At the r2SCAN+U shifted to the HSE06 gap level, rutile NiF₂ shows a zero-frequency electronic refractive index of 1.55, an ion-clamped dielectric constant of 2.41, a refractive index n (λ = 589 nm) of 1.57, a long-wavelength refractive-index anisotropy of 0.027, a birefringence Δn at 589 nm of 0.027 and a Vd of 66. Measurements on it find a refractive index of 1.56.
According to hybrid DFT (HSE06), Gd(OH)2Cl [Pnma] has a calculated Eg (direct) of 6.12 eV.
At the DFT (r2SCAN) level, Ga₂Ag₂Y [#129] shows an E_form of -0.3 eV/atom.
At the r2SCAN+U level, Rb2Mn(SO4)2·6H2O [P21/c] shows a bulk modulus divided by modulus of rigidity of 2.67, a P-wave velocity VP of 3.88 km s⁻¹, a vt of 1.94 km s⁻¹, a mean acoustic wave velocity of 2.17 km s⁻¹, a Debye characteristic temperature of 289 K and a glass limit of κ_lat of 0.86 W/m-K.
According to r2SCAN+rVV10, RhS₂H [#160] has an electron density-of-states effective mass of 1.7 m_e, a 300 K effective density of conduction-band states NC of 5.5e+19 cm⁻³, a splitting between the lowest and second-lowest conduction bands of 1.32 eV, a hole effective mass mp* of 1.4 m_e, a m*_DOS,h of 5.7 m_e and an effective density of states in the valence band at room temperature of 3.4e+20 cm⁻³.
At the DFT (r2SCAN) level, AuRuY₂C [#123] shows a wavelength of the reflectance dip of 540 nm and a reflectivity at the bottom of the spectral dip of 44 %.
According to DFT (r2SCAN), Ga₃In₄Zn [#12] has a lightness in the CIE L*a*b* color space of 95, an a* value of -1, a b* of -1 and a chroma C* of 1.
According to DFT (r2SCAN), HfTiGe [I4/mmm] has a free-carrier plasma frequency of 3.13 eV, a r.m.s. Fermi speed of 3.52 ×10⁵ m/s, a ρλ of 19.7 ×10⁻¹⁶ Ω m², a lowest plasma frequency ωp of 1.82 eV, a highest plasma frequency ωp in any direction of 3.61 eV and a product of resistivity and electron mean free path along the most favourable axis of 15.7 ×10⁻¹⁶ Ω m².
According to DFT (r2SCAN), ordered Hf₀.₅Zr₁.₅Au [#99] has a shortest Hf–Au bond length of 2.91 angstrom and a shortest Zr–Au bond length of 2.98 angstrom.
At the DFT (r2SCAN) level, InZr₄C₂ [#166] shows a Vzz at the In nucleus of -28.0 ×10²¹ V/m², a ηQ(In) of 0.00, a magnitude of CQ(In) of 523 MHz, a highest In NQR frequency of 87.1 MHz, a Vzz at the C nucleus of 0.14 ×10²¹ V/m² and a ηQ(C) of 0.00.
According to DFT (r2SCAN), ZnAg₂ [#15] has a mean Ag Bader volume of 17.4 Å3 and a mean Zn Bader volume of 13.8 Å3.
At the hybrid DFT (HSE06) level, Hg₂CuAgF₈ [#2] shows a calculated Eg (direct) of 2.94 eV and a calculated band gap with SOC of 2.63 eV.
According to DFT (r2SCAN), GaMn₄CuSe₈ [#216] has a free-carrier plasma frequency of 2.43 eV, a r.m.s. Fermi speed of 3.61 ×10⁵ m/s, a ρλ of 31.8 ×10⁻¹⁶ Ω m² and a current spin polarisation P of 94 %.
At the DFT (r2SCAN) level, CePdSn [Pnma] shows a mean atomic volume of 24 Å³ per atom. Experimentally, it has a volume of 23.61 Å³/atom (diffraction).
According to DFT (r2SCAN), Ba2V2TeO10 [Pbca] has an a-axis hole effective mass of 5.7 m_e, a hole mass parallel to the c-axis of 7.9 m_e and a mh* (∥ b) of 24 m_e.
At the r2SCAN + spin-orbit coupling level, KMoO₆As [#62] shows a valence-band spin splitting Δv of 0.00 meV, a valence-band spin-splitting coefficient α of 0.00 eV Å, a conduction-band spin splitting of 0.00 meV and a conduction-band spin-splitting coefficient α of 0.00 eV Å.
At the DFT (r2SCAN) level, bütschliite K₂CaC₂O₆ shows a stiffness coefficient c11 of 129 GPa, a stiffness coefficient c12 of 41.2 GPa, a stiffness coefficient c13 of 32.6 GPa, a stiffness coefficient c33 of 54.4 GPa, a stiffness coefficient c44 of 13.6 GPa and a stiffness coefficient c14 of -5.0 GPa.
At the DFT (r2SCAN) level, YTbCF₂ [#156] shows an E_form of -2.7 eV/atom.
According to r2SCAN+rVV10, LaY6Se8 [Fm-3m] has a calculated band-gap energy of 0.0 eV.
At the r2SCAN+U level, CeI₂Br [#11] shows a Ce atomic magnetic moment μ(Ce) of 1.01 μ_B.
According to DFT (r2SCAN), In₂O₃ [#148] has an E_form of -1.8 eV/atom. Experiment gives In2O3 (Ia-3) a formation enthalpy of -930.9 kJ/mol (298 K).
At the DFT (r2SCAN) level, Ir₃Rh₂La [#191] shows a mean atomic volume of 18 Å³ per atom.
At the r2SCAN+rVV10 level, C18H8CuF4N2O4 [P-1] shows a calculated band-gap energy of 1.8 eV.
According to r2SCAN+rVV10, C₁₆H₁₃BrO₄ [#2] has a mean C Bader volume of 9.6 Å3, a mean H Bader volume of 6.1 Å3, a mean O Bader volume of 15.8 Å3 and a mean Br Bader volume of 35.2 Å3.
According to r2SCAN+rVV10, PdSe₆Br₂ [#2] has an effective mass mn* for electrons 19° away from [11̄0] of 0.36 m_e, an effective mass mn* for electrons 8° away from [011̄] of 3.3 m_e and an effective mass mn* for electrons 29° away from [110] of 12 m_e.
According to r2SCAN+U, NiAgYF₆ [#163] has a site-averaged Ni spin moment (incl. induced contributions) of 2 μ_B.
At the DFT (r2SCAN) level, Zn₁₀LaBa [#47] (remark: metallic, and in good metals electrons carry most of the heat) shows a bulk modulus divided by modulus of rigidity of 2.07, a P-wave velocity VP of 4.00 km s⁻¹, a vt of 2.17 km s⁻¹, a mean acoustic wave velocity of 2.42 km s⁻¹, a Debye characteristic temperature of 271 K and a glass limit of κ_lat of 0.66 W/m-K.
At the DFT (r2SCAN) level, Cu8Al2Ge [C2/m] shows a number of 3d electrons per copper atom in filled states of 9.7, an occupied Cu 3d band center relative to the Fermi level of -3.59 eV, a number of 3p electrons per aluminum atom in filled states of 2.7, an occupied Al 3p band center relative to the Fermi level of -4.30 eV, a number of 4s electrons per germanium atom in filled states of 1.6 and an occupied Ge 4s band center relative to the Fermi level of -9.22 eV.
According to r2SCAN+U shifted to the HSE06 gap, ZnCo3Fe8O16 [P-4m2] has a zero-frequency electronic refractive index of 2.21, an ion-clamped dielectric constant of 4.87, a refractive index n (λ = 589 nm) of 2.33, a long-wavelength refractive-index anisotropy of 0.000, a birefringence Δn at 589 nm of 0.000 and an E_onset (direct absorption, α = 1/μm) of 2.87 eV.
According to DFT (r2SCAN), Rh₅Ti₃ [#65] has a mean imaginary part of the interband dielectric function from 800 to 2500 nm of 41.
According to r2SCAN+rVV10, AuCsSeS₂ [#15] has a Vzz at the S nucleus of 20.8 ×10²¹ V/m², a ηQ(S) of 0.65, a magnitude of CQ(S) of 34.9 MHz and a highest S NQR frequency of 18.6 MHz.
According to DFT (r2SCAN), In₂Ag₃Ca [#12] has a Vzz at the Ca nucleus of 0.96 ×10²¹ V/m², a ηQ(Ca) of 0.09, a magnitude of CQ(Ca) of 0.946 MHz and a highest Ca NQR frequency of 0.203 MHz.